DFT results

tetragonal SrTiO3 (space group I4/mcm) | DFT (PBE) | calculated band gap: 2.00 eV [observed: band gap = 3.26 eV (perovskite, single crystal, 3 K, optical absorption)]
rhombohedral GaInSe₂ (space group R3m, #160), free-standing 2D crystal, N = 2 layers | r2SCAN+D4 | calculated band gap: 1.45 eV
monoclinic Cd₂MgS₄Zn (space group Cm, #8) | PBEsol+D3 | calculated band gap: 1.80 eV
monoclinic HfS₄Se₂Sn₂ (space group Cm, #8) | DFT (LDA) | calculated band gap: 0.30 eV